[hybrid DFT (HSE06)] Ba2CoO4 in P21/c: calculated smallest direct band-gap energy Eg,dir = 3.08 eV
[r2SCAN+rVV10] GeV2O7 in Cmmm: calculated smallest direct band-gap energy Eg,dir = 0.98 eV
[hybrid DFT (HSE06)] NaF3 in R-3m: calculated smallest direct band-gap energy Eg,dir = 4.25 eV
[r2SCAN+U] Fe2TcO5 in C2/c: calculated smallest direct band-gap energy Eg,dir = 1.14 eV
[r2SCAN+rVV10] Cr2SnSe5 in P-6m2: calculated smallest direct band-gap energy Eg,dir = 0.76 eV
[r2SCAN+rVV10] InSnSiN3 in Pmn21: calculated smallest direct band-gap energy Eg,dir = 2.02 eV
[HSE06+D3] RuPoBr6 in P-1: calculated smallest direct band-gap energy Eg,dir = 0.88 eV, ρ_calc = 5.72 g/cc
[r2SCAN+U] MgVO2 in C2/m: calculated smallest direct band-gap energy Eg,dir = 2.48 eV
[r2SCAN+rVV10] ZnGaPO in Pca21: calculated smallest direct band-gap energy Eg,dir = 0.43 eV
[r2SCANh] AgSbTeO6 in Imma: calculated smallest direct band-gap energy Eg,dir = 1.65 eV, calculated band gap in the presence of spin-orbit coupling = 1.52 eV, ρ_calc = 5.76 g/cc, energy relative to competing phases = 8 meV per atom
[hybrid DFT (HSE06)] CuReN2 in P63/mmc: calculated smallest direct band-gap energy Eg,dir = 1.39 eV
[hybrid DFT (HSE06)] MnS in Ibam: calculated smallest direct band-gap energy Eg,dir = 3.06 eV
[hybrid DFT (HSE06)] half-Heusler ScPdBi: calculated smallest direct band-gap energy Eg,dir = 0.58 eV
[hybrid DFT (HSE06)] ScVO4 in P21212: calculated smallest direct band-gap energy Eg,dir = 4.33 eV [measured: ScVO4 (I41/amd): optical gap = 3.49 eV (77 K, lowest band of the luminescence excitation spectrum)]
[hybrid DFT (HSE06)] ZrNbO4 in C2/m: calculated smallest direct band-gap energy Eg,dir = 1.71 eV, ρ_calc = 5.85 g/cc
[DFT (r2SCAN)] MgAlGeN3 in R3m: calculated smallest direct band-gap energy Eg,dir = 1.02 eV